First-principles data

GW (G0W0 from PBE) gives InAlP2 (P-4m2) a calculated band gap of 2.2 eV. As measured, Al0.5In0.5P (alloy, F-43m) has a smallest direct gap of 2.61 eV (film, 6e+17 carriers per cm³, p-type cladding layer in laser structure, photoreflectance).

DFT-PBEsol predicts that rutile GeO2 has a calculated band gap of 1.6 eV. In experiments on it, the band gap is 4.6 eV (rutile, single crystal, spectroscopic ellipsometry).